Calculated properties

| Formula | Symmetry | System | measured | Theory | Remark | Result |
|---|---|---|---|---|---|---|
| Ag | Fm-3m | +3.6% uniaxial strain along [110] | - | SCAN | doubtful: the differences between the cells may be largely numerical noise or rounding | near-Fermi-level density of states (DOS, window half-width ≈ 0.2 eV) 0.269 states/eV per atom; avg. Fermi velocity vF 14.45 10⁵ m/s |
| defect chalcopyrite CdGa2Te4 | I-4, No. 82 | under biaxial strain of +2.4% in the (001) plane | unstrained CdGa2Te4 (I-4): volume = 31.32 Å³/atom (diffraction) | PBEsol | - | average volume per atom 31.9 A^3/atom |